Relaxed structures from a DFT study of K on Zn's site in ZnSe (F-43m)

They can include metastable forms and reference structures, such as a clean host or a free molecule. Learned potentials proposed many of the starting structures, and made any amorphous part.

A periodic cell (KSe27Zn26, charge -1), relaxed in r2SCAN with forces of up to 0.23 eV/Å left:
54
Lattice="-8.4998 0 8.4998 0 8.4998 8.4998 -8.4998 8.4998 0" pbc="T T T"
K -8.231 8 0.399
Zn -5.679 2.89 2.811
Zn -2.892 0.061 2.866
Se -4.256 4.293 4.238
Se -7.091 7.113 4.219
Se -9.918 9.958 4.235
Zn -5.653 0.065 5.623
Zn -8.506 8.54 5.649
Zn -2.833 2.878 5.656
Zn -5.68 5.717 5.658
Zn -8.53 2.781 5.758
Se -7.085 4.283 7.072
Se -9.918 7.114 7.074
Se -4.254 7.112 7.075
Se -7.085 9.945 7.076
Se -12.751 9.959 7.067
Se -9.915 12.789 7.07
Zn -11.253 2.801 8.46
Zn -5.665 2.888 8.482
Zn -8.495 5.704 8.498
Zn -2.899 5.651 8.479
Zn -11.347 8.54 8.487
Zn -5.665 8.533 8.501
Zn -8.502 11.379 8.494
Se -9.917 4.284 9.912
Se -12.772 7.116 9.906
Se -7.071 7.102 9.924
Se -9.919 9.945 9.907
Se -4.256 9.96 9.908
Se -12.77 12.732 9.9
Se -7.09 12.815 9.899
Se -15.368 10.183 10.125
Se -10.315 15.234 10.292
Zn -8.493 2.907 11.339
Zn -11.336 5.719 11.311
Zn -8.495 8.536 11.33
Zn -11.347 11.369 11.339
Zn -14.136 14.185 11.341
Zn -14.114 8.589 11.38
Zn -8.548 14.096 11.435
Se -9.917 7.11 12.737
Se -7.086 9.965 12.735
Se -15.573 12.758 12.739
Se -12.681 9.922 12.811
Se -9.916 12.667 12.847
Se -12.761 15.631 12.769
Zn -8.494 5.671 14.104
Zn -14.15 11.365 14.148
Zn -11.343 14.192 14.147
Zn -11.255 8.573 14.234
Se -15.32 15.361 15.291
Se -12.671 12.693 15.577
Se -9.842 9.867 15.668
Zn -14.082 14.138 16.928

A periodic cell (KSe64Zn63, charge -1), relaxed in r2SCAN:
128
Lattice="-11.333 0 11.333 0 11.333 11.333 -11.333 11.333 0" pbc="T T T"
Zn -5.612 5.612 0.022
K -11.091 10.856 0.396
Zn -5.664 2.832 2.834
Zn -8.511 5.685 2.825
Zn -2.916 0.008 2.911
Se -7.084 7.085 4.249
Se -9.921 9.912 4.228
Se -12.75 12.755 4.248
Se -4.248 4.25 4.255
Zn -5.672 0.016 5.686
Zn -8.502 2.834 5.67
Zn -11.315 5.594 5.739
Zn -5.666 5.67 5.667
Zn -8.509 8.507 5.658
Zn -11.336 11.33 5.652
Zn -5.619 11.309 5.715
Zn -14.16 14.165 5.668
Zn -8.48 14.159 5.678
Zn -11.338 16.984 5.665
Se -7.079 4.249 7.085
Se -9.907 7.078 7.089
Se -4.246 7.079 7.086
Se -12.746 9.91 7.082
Se -7.084 9.9 7.09
Se -9.915 12.737 7.084
Se -15.576 12.754 7.091
Se -12.751 15.576 7.091
Zn -14.155 5.638 8.515
Zn -8.502 5.663 8.507
Zn -11.333 8.495 8.502
Zn -5.661 8.499 8.51
Zn -14.166 11.327 8.501
Zn -8.494 11.331 8.504
Zn -5.636 14.149 8.515
Zn -16.996 14.165 8.505
Zn -11.326 14.164 8.502
Zn -14.158 17.002 8.507
Se -9.909 4.247 9.915
Se -12.743 7.075 9.924
Se -7.077 7.071 9.917
Se -15.584 9.911 9.921
Se -9.908 9.905 9.923
Se -4.247 9.906 9.918
Se -12.742 12.74 9.923
Se -7.075 12.738 9.928
Se -18.414 12.754 9.911
Se -15.574 15.575 9.913
Se -9.914 15.581 9.925
Se -12.747 18.421 9.914
Zn -8.45 2.892 11.339
Zn -11.325 5.652 11.342
Zn -2.921 8.421 11.335
Zn -14.165 8.496 11.334
Zn -8.487 8.49 11.345
Zn -17.016 11.332 11.332
Zn -11.326 11.326 11.34
Zn -5.648 11.323 11.348
Zn -14.164 14.164 11.34
Zn -8.494 14.164 11.335
Zn -17.013 16.968 11.325
Zn -11.332 17.016 11.337
Se -18.437 9.914 12.747
Se -9.92 18.446 12.745
Se -12.751 4.248 12.76
Se -15.579 7.082 12.761
Se -9.906 7.071 12.759
Se -12.743 9.906 12.758
Se -7.07 9.903 12.763
Se -15.583 12.738 12.751
Se -9.909 12.741 12.758
Se -4.248 12.754 12.76
Se -18.37 15.6 12.776
Se -12.743 15.581 12.753
Se -7.087 15.58 12.763
Se -15.645 18.326 12.762
Se -21.011 13.022 12.981
Se -13.171 20.861 13.142
Zn -11.316 2.898 14.214
Zn -14.159 5.665 14.167
Zn -17.009 8.51 14.158
Zn -11.321 8.491 14.177
Zn -14.163 11.332 14.172
Zn -8.488 11.324 14.178
Zn -19.772 11.396 14.224
Zn -16.991 14.158 14.186
Zn -11.332 14.165 14.173
Zn -19.82 16.986 14.18
Zn -14.173 16.985 14.186
Zn -16.979 19.816 14.183
Zn -11.39 19.73 14.275
Se -12.748 7.075 15.591
Se -15.577 9.902 15.584
Se -9.905 9.905 15.595
Se -12.741 12.739 15.591
Se -7.08 12.754 15.591
Se -21.225 15.608 15.638
Se -15.568 15.552 15.612
Se -9.907 15.58 15.583
Se -18.407 18.4 15.594
Se -18.34 12.74 15.662
Se -12.756 18.299 15.696
Se -15.64 21.238 15.663
Zn -14.156 8.502 17.007
Zn -11.322 11.325 17.018
Zn -14.155 14.149 17.032
Zn -16.991 16.985 17.01
Zn -19.818 19.819 17.014
Zn -14.174 19.815 17.008
Se -12.746 9.906 18.421
Se -15.555 12.72 18.448
Se -9.909 12.754 18.417
Se -18.389 15.555 18.436
Se -21.23 18.343 18.372
Se -15.568 18.384 18.438
Se -18.36 21.231 18.382
Se -12.735 15.535 18.462
Zn -8.438 11.338 19.763
Zn -19.814 16.985 19.831
Zn -22.647 19.773 19.758
Zn -16.992 19.815 19.832
Zn -14.111 11.365 19.887
Zn -11.36 14.107 19.897
Se -20.958 20.973 20.926
Se -18.327 18.321 21.249
Se -12.717 12.713 21.289
Se -15.551 15.546 21.272
Zn -14.11 14.117 22.639
Zn -19.75 19.765 22.599

A periodic cell (KSe27Zn26, charge +1), relaxed in HSE06:
54
Lattice="-8.4998 0 8.4998 0 8.4998 8.4998 -8.4998 8.4998 0" pbc="T T T"
Zn -5.74 3.128 2.76
Zn -2.901 0.529 2.878
Zn -8.629 5.662 3.087
Se -4.258 4.389 4.243
Se -7.127 7.14 4.269
Se -9.907 10.084 4.375
Zn -5.615 0.52 5.6
Zn -5.66 11.254 5.642
Zn -2.779 3.127 5.723
Zn -5.714 5.729 5.694
Zn -8.538 8.526 5.703
Se -7.092 4.235 7.075
Se -9.932 7.052 7.069
Se -4.288 7.141 7.109
Se -7.136 9.963 7.116
Se -12.624 10.083 7.096
Se -9.848 13.057 7.156
Zn -13.917 5.666 8.37
Zn -5.818 2.722 8.513
Zn -8.509 5.642 8.491
Zn -11.296 8.526 8.466
Zn -5.726 8.527 8.516
Zn -8.512 11.46 8.49
K -8.51 15.779 8.495
Zn -3.107 5.666 8.613
Se -15.71 9.741 9.791
Se -7.173 13.054 9.829
Se -9.924 4.235 9.909
Se -7.084 7.05 9.915
Se -12.73 7.138 9.874
Se -9.882 9.962 9.867
Se -4.397 10.086 9.886
Se -12.845 12.556 9.903
Se -10.749 15.32 10.737
Zn -8.487 2.723 11.185
Zn -5.762 5.493 11.24
Zn -11.305 5.728 11.287
Zn -8.482 8.525 11.276
Zn -14.23 8.564 11.269
Zn -11.357 11.252 11.342
Se -7.107 10.082 12.605
Se -9.89 7.141 12.714
Se -12.758 9.832 12.743
Se -15.599 12.559 12.656
Se -12.751 15.336 12.736
Se -9.918 12.556 12.832
Zn -8.389 5.667 13.899
Zn -11.285 8.565 14.215
Zn -11.257 13.993 14.244
Zn -8.527 11.218 14.299
Se -14.772 15.32 14.756
Se -12.67 12.557 15.582
Se -9.805 9.739 15.695
Zn -11.199 11.222 16.968

A periodic cell (KSe27Zn26, net moment 1 μB), relaxed in HSE06:
54
Lattice="-8.4998 0 8.4998 0 8.4998 8.4998 -8.4998 8.4998 0" pbc="T T T"
Zn -5.7 2.999 2.797
Zn -2.929 0.268 2.925
Zn -8.566 5.638 3.011
Se -4.248 4.338 4.248
Se -7.101 7.128 4.255
Se -9.909 10.024 4.306
Zn -5.566 0.266 5.567
Zn -2.797 3.001 5.699
Zn -11.311 5.64 5.691
Zn -5.686 5.726 5.681
Zn -8.515 8.541 5.678
Zn -8.527 2.771 5.777
Se -7.08 4.267 7.078
Se -9.917 7.1 7.082
Se -4.26 7.128 7.099
Se -12.689 10.026 7.088
Se -7.102 9.963 7.099
Se -9.873 12.933 7.127
Zn -13.994 5.646 8.434
Zn -11.222 2.777 8.469
Zn -5.774 2.781 8.525
Zn -8.499 5.676 8.496
Zn -11.319 8.542 8.484
Zn -5.683 8.541 8.51
Zn -8.502 11.415 8.498
K -8.492 15.99 8.525
Zn -3.009 5.646 8.564
Se -15.653 9.834 9.846
Se -9.917 4.269 9.917
Se -12.74 7.129 9.899
Se -7.081 7.099 9.916
Se -9.899 9.963 9.899
Se -4.309 10.023 9.908
Se -12.835 12.647 9.925
Se -7.126 12.929 9.874
Se -10.455 15.304 10.458
Zn -8.469 2.785 11.226
Zn -5.692 5.641 11.309
Zn -11.312 5.728 11.312
Zn -8.485 8.542 11.316
Zn -14.205 8.586 11.291
Zn -11.352 11.322 11.351
Se -9.898 7.131 12.74
Se -7.086 10.022 12.69
Se -15.575 12.652 12.669
Se -12.748 15.554 12.75
Se -12.748 9.881 12.754
Se -9.925 12.642 12.841
Zn -8.434 5.654 13.997
Zn -14.15 11.324 14.149
Zn -11.289 8.584 14.21
Se -15.054 15.322 15.058
Se -12.663 12.646 15.578
Se -9.837 9.819 15.664

A periodic cell (KSe27Zn26, charge -1), relaxed in HSE06:
54
Lattice="-8.4998 0 8.4998 0 8.4998 8.4998 -8.4998 8.4998 0" pbc="T T T"
Zn -5.646 2.857 2.852
Zn -8.471 5.64 2.905
Zn -11.348 8.53 2.907
Se -4.226 4.274 4.274
Se -7.063 7.095 4.264
Se -9.901 9.947 4.272
Zn -8.458 2.893 5.652
Zn -5.641 5.707 5.694
Zn -14.095 8.529 5.654
Zn -8.5 8.506 5.671
Zn -11.298 11.378 5.702
Se -7.053 4.269 7.097
Se -9.92 7.077 7.079
Se -4.208 7.1 7.114
Se -12.728 9.947 7.099
Se -7.075 9.92 7.097
Se -9.887 12.804 7.115
K -0.473 8.047 8.042
Zn -11.349 2.895 8.539
Zn -14.097 5.643 8.524
Zn -8.498 5.678 8.502
Zn -11.329 8.506 8.5
Zn -5.646 8.523 8.52
Zn -14.253 11.255 8.545
Zn -8.483 11.357 8.516
Zn -11.408 14.105 8.589
Se -15.707 9.823 9.794
Se -9.903 4.269 9.945
Se -12.737 7.096 9.937
Se -7.072 7.09 9.926
Se -9.903 9.92 9.925
Se -4.229 9.929 9.948
Se -12.83 12.664 9.921
Se -7.061 12.766 9.937
Se -10.186 15.31 10.255
Zn -14.265 8.559 11.235
Zn -16.955 11.257 11.248
Zn -11.338 11.344 11.346
Zn -14.156 14.163 11.345
Zn -11.307 5.707 11.358
Zn -8.479 8.522 11.352
Se -12.835 9.913 12.665
Se -15.581 12.667 12.673
Se -9.888 7.101 12.791
Se -7.051 9.928 12.769
Se -9.902 12.731 12.754
Se -12.749 15.589 12.753
Zn -11.41 8.574 14.09
Zn -16.914 14.109 14.095
Zn -14.155 11.344 14.161
Zn -11.345 14.146 14.153
Se -10.215 10.264 15.284
Se -15.257 15.322 15.323
Se -12.747 12.733 15.595

A periodic cell (KSe27Zn26, net moment 1 μB), relaxed in HSE06:
54
Lattice="-8.4998 0 8.4998 0 8.4998 8.4998 -8.4998 8.4998 0" pbc="T T T"
Zn -5.709 3.008 2.788
Zn -2.947 0.27 2.929
Zn -8.581 5.643 3.004
Se -4.256 4.338 4.246
Se -7.11 7.116 4.263
Se -9.919 10.017 4.313
Zn -5.565 0.269 5.555
Zn -5.659 11.303 5.644
Zn -2.802 3.007 5.699
Zn -5.696 5.715 5.689
Zn -8.527 8.529 5.682
Se -7.089 4.242 7.076
Se -9.925 7.076 7.077
Se -4.269 7.123 7.1
Se -12.688 10.02 7.085
Se -7.111 9.953 7.098
Se -9.879 12.933 7.126
Zn -13.999 5.646 8.421
Zn -5.786 2.754 8.526
Zn -8.504 5.656 8.493
Zn -11.318 8.531 8.475
Zn -5.696 8.531 8.513
Zn -8.507 11.416 8.493
K -8.534 15.962 8.474
Zn -3.028 5.636 8.57
Se -15.676 9.796 9.825
Se -9.92 4.247 9.913
Se -12.739 7.118 9.891
Se -7.088 7.077 9.917
Se -9.902 9.955 9.891
Se -4.323 10.021 9.902
Se -12.84 12.623 9.923
Se -7.135 12.932 9.867
Se -10.474 15.303 10.459
Zn -8.476 2.753 11.216
Zn -5.695 5.62 11.306
Zn -11.313 5.714 11.303
Zn -8.485 8.534 11.306
Zn -14.221 8.562 11.281
Zn -11.357 11.298 11.348
Se -9.899 7.12 12.727
Se -12.762 9.859 12.744
Se -7.092 10.023 12.678
Se -15.583 12.628 12.66
Se -12.756 15.54 12.743
Se -9.932 12.634 12.825
Zn -8.432 5.64 13.978
Zn -11.297 8.569 14.2
Zn -11.32 14.122 14.181
Zn -8.538 11.263 14.264
Se -15.048 15.311 15.034
Se -12.678 12.634 15.568
Se -9.852 9.817 15.653
Zn -11.235 11.269 16.962

A periodic cell (KSe27Zn26, charge +1), relaxed in DD-RSH-CAM:
54
Lattice="-8.4998 0 8.4998 0 8.4998 8.4998 -8.4998 8.4998 0" pbc="T T T"
Zn -5.749 3.145 2.751
Zn -2.923 0.542 2.899
Zn -8.636 5.663 3.091
Se -4.259 4.39 4.242
Se -7.13 7.143 4.269
Se -9.907 10.093 4.385
Zn -5.592 0.532 5.577
Zn -5.659 11.249 5.642
Zn -2.771 3.143 5.732
Zn -5.713 5.732 5.693
Zn -8.539 8.528 5.705
Se -7.09 4.236 7.073
Se -9.933 7.051 7.068
Se -4.288 7.145 7.111
Se -7.14 9.967 7.119
Se -12.615 10.092 7.096
Se -9.841 13.082 7.163
Zn -13.913 5.666 8.363
Zn -5.827 2.707 8.512
Zn -8.509 5.641 8.491
Zn -11.294 8.528 8.465
Zn -5.728 8.528 8.517
Zn -8.512 11.467 8.49
K -8.51 15.751 8.495
Zn -3.11 5.667 8.62
Se -15.729 9.712 9.772
Se -7.18 13.08 9.822
Se -9.926 4.236 9.911
Se -7.083 7.049 9.916
Se -12.731 7.142 9.872
Se -9.879 9.966 9.864
Se -4.407 10.096 9.884
Se -12.851 12.545 9.903
Se -10.761 15.33 10.749
Zn -8.488 2.708 11.176
Zn -5.762 5.491 11.24
Zn -11.306 5.731 11.288
Zn -8.48 8.527 11.275
Zn -14.234 8.559 11.265
Zn -11.357 11.247 11.343
Se -7.108 10.091 12.595
Se -9.889 7.144 12.713
Se -12.758 9.826 12.743
Se -15.6 12.548 12.651
Se -12.751 15.344 12.736
Se -9.918 12.545 12.838
Zn -8.383 5.668 13.895
Zn -11.282 8.561 14.218
Zn -11.257 13.992 14.244
Zn -8.526 11.203 14.308
Se -14.759 15.33 14.743
Se -12.664 12.546 15.582
Se -9.786 9.709 15.714
Zn -11.19 11.207 16.97

A periodic cell (KSe27Zn26, charge -1), relaxed in DD-RSH-CAM with forces of up to 0.18 eV/Å left:
54
Lattice="-8.4998 0 8.4998 0 8.4998 8.4998 -8.4998 8.4998 0" pbc="T T T"
Zn -5.647 2.856 2.853
Zn -8.465 5.649 2.898
Zn -11.341 8.536 2.903
Se -4.227 4.275 4.274
Se -7.057 7.099 4.269
Se -9.899 9.952 4.279
Zn -8.454 2.885 5.661
Zn -5.636 5.709 5.696
Zn -14.098 8.533 5.66
Zn -8.499 8.506 5.673
Zn -11.297 11.383 5.703
Se -7.05 4.273 7.098
Se -9.923 7.075 7.078
Se -4.201 7.104 7.115
Se -7.073 9.922 7.097
Se -12.722 9.952 7.1
Se -9.885 12.81 7.116
K -0.475 8.069 8.044
Zn -11.339 2.887 8.543
Zn -14.103 5.652 8.531
Zn -8.498 5.677 8.501
Zn -11.327 8.507 8.501
Zn -5.645 8.521 8.52
Zn -14.265 11.241 8.543
Zn -8.484 11.358 8.516
Zn -11.41 14.099 8.59
Se -15.738 9.788 9.763
Se -9.902 4.275 9.949
Se -12.731 7.099 9.942
Se -7.073 7.089 9.927
Se -9.903 9.922 9.927
Se -4.232 9.931 9.946
Se -12.839 12.653 9.921
Se -7.06 12.763 9.937
Se -10.166 15.329 10.233
Zn -14.28 8.553 11.219
Zn -16.957 11.243 11.235
Zn -14.151 14.165 11.349
Zn -11.305 5.709 11.364
Zn -8.48 8.521 11.354
Zn -11.335 11.346 11.352
Se -12.85 9.908 12.65
Se -15.582 12.656 12.663
Se -9.886 7.104 12.797
Se -7.052 9.93 12.767
Se -9.893 12.734 12.754
Se -12.744 15.592 12.756
Zn -11.417 8.573 14.082
Zn -16.911 14.104 14.093
Zn -14.149 11.346 14.163
Zn -11.344 14.141 14.153
Se -10.201 10.241 15.298
Se -15.28 15.342 15.344
Se -12.747 12.737 15.604

A periodic cell (KSe27Zn26, net moment 1 μB), relaxed in DD-RSH-CAM:
54
Lattice="-8.4998 0 8.4998 0 8.4998 8.4998 -8.4998 8.4998 0" pbc="T T T"
Zn -5.72 3.027 2.78
Zn -2.949 0.288 2.931
Zn -8.584 5.638 3.015
Se -4.254 4.34 4.245
Se -7.112 7.122 4.261
Se -9.92 10.027 4.321
Zn -5.565 0.287 5.553
Zn -5.657 11.301 5.644
Zn -2.793 3.022 5.708
Zn -5.696 5.716 5.684
Zn -8.528 8.53 5.682
Se -7.088 4.249 7.079
Se -9.927 7.078 7.075
Se -4.272 7.123 7.099
Se -12.679 10.028 7.083
Se -7.114 9.956 7.1
Se -9.871 12.957 7.131
Zn -13.989 5.643 8.416
Zn -5.795 2.741 8.521
Zn -8.506 5.659 8.494
Zn -11.318 8.531 8.475
Zn -5.695 8.533 8.513
Zn -8.508 11.42 8.494
K -8.525 15.911 8.481
Zn -3.035 5.634 8.574
Se -15.695 9.774 9.807
Se -9.923 4.248 9.912
Se -12.739 7.123 9.891
Se -7.083 7.078 9.914
Se -9.899 9.956 9.89
Se -4.335 10.032 9.906
Se -12.854 12.615 9.922
Se -7.144 12.958 9.857
Se -10.479 15.309 10.467
Zn -8.481 2.742 11.208
Zn -5.697 5.618 11.306
Zn -11.314 5.717 11.305
Zn -8.485 8.531 11.305
Zn -14.224 8.562 11.277
Zn -11.358 11.301 11.346
Se -9.902 7.127 12.73
Se -12.76 9.859 12.742
Se -7.092 10.03 12.666
Se -15.581 12.617 12.65
Se -12.756 15.542 12.743
Se -9.934 12.621 12.837
Zn -8.429 5.637 13.969
Zn -11.296 8.568 14.207
Zn -11.319 14.12 14.183
Zn -8.531 11.25 14.275
Se -15.041 15.315 15.025
Se -12.666 12.623 15.567
Se -9.828 9.791 15.673
Zn -11.226 11.253 16.966
